Cu6AlGe (space group Pmm2) by DFT (r2SCAN) → compression modulus 148 GPa
BaMg5P4 (space group P-3m1) by DFT (r2SCAN) → compression modulus 60 GPa
Y4Ga2O9 (space group P21/c) by DFT (r2SCAN) → compression modulus 135 GPa
Sr2Ir3Ga9 (space group C2/c) by DFT (r2SCAN) → compression modulus 112 GPa
MnPd4 (space group Cmmm) by DFT (r2SCAN) → compression modulus 166 GPa
Ir3S8 (space group R-3) by DFT (r2SCAN) → compression modulus 124 GPa
Pt2Si (space group I4/mmm) by DFT-PBEsol → compression modulus 231 GPa
hexagonal perovskite Ba5Nb4O15 by r²SCAN+rVV10 → compression modulus 128 GPa
MgZrBi (space group P4/nmm) by DFT (r2SCAN) → compression modulus 69 GPa
YAlSe3 (space group Pm) by DFT (r2SCAN) → compression modulus 31 GPa
Fe6AlB2 (space group Immm) by DFT (r2SCAN) → compression modulus 181 GPa
CoCu3Al4 (space group P4/mmm) by DFT (r2SCAN) → compression modulus 147 GPa
Sb3Te2S (space group P-3m1) by r²SCAN+rVV10 → compression modulus 31 GPa
ZrVP (space group Pnma) by DFT (r2SCAN) → compression modulus 185 GPa
Y2Fe2Ni15 (space group R-3m) by DFT (r2SCAN) → compression modulus 170 GPa
Al4SiC4 (space group Pnma) by r²SCAN+rVV10 → compression modulus 182 GPa [experiment: Al4SiC4 (P63mc): bulk modulus = 182 GPa (powder, 295 K, energy-dispersive synchrotron X-ray diffraction to 6 GPa)]
MgIn2Bi (space group P4/mmm) by r²SCAN+rVV10 → compression modulus 45 GPa
ordered Mg0.5Hg0.5O (space group R-3m) by DFT (r2SCAN) → compression modulus 107 GPa
ZrMo2B2 (space group P4/mbm) by DFT (r2SCAN) → compression modulus 240 GPa
Tm5Al2O2 (space group Imma) by DFT (r2SCAN) → compression modulus 82 GPa
CdNi2F6 (space group P-31m) by r²SCAN+U → compression modulus 98 GPa
TlLuS2 (space group R-3m) by r²SCAN+rVV10 → compression modulus 55 GPa
K2LiInF6 (space group Fm-3m) by DFT (r2SCAN) → compression modulus 51 GPa
D019 Mg0.25Cd0.75 (space group P63/mmc) by DFT (r2SCAN) → compression modulus 54 GPa [experiment: bulk modulus = 40.1 GPa (Voigt average from measured stiffnesses)]
Zr3AuO (space group Cmcm) by DFT (r2SCAN) → compression modulus 160 GPa
RuMo2Se4 (space group P1) by r²SCAN+rVV10 → compression modulus 53 GPa
SiSe (space group Cmc21) by DFT (r2SCAN) → compression modulus 22 GPa
Cr2AlC MAX phase by DFT (r2SCAN) → compression modulus 167 GPa [experiment: bulk modulus = 166 GPa (compression in a diamond-anvil cell)]
SrNb2O4 (space group Pbcm) by r²SCAN+rVV10 → compression modulus 164 GPa
Ca3Ni6RuB2 (space group R-3m) by DFT (r2SCAN) → compression modulus 122 GPa
Pr3Rh7Pd2 (space group R-3m) by DFT (r2SCAN) → compression modulus 161 GPa
Yb2Cr2C3 (space group C2/m) by DFT (r2SCAN) → compression modulus 127 GPa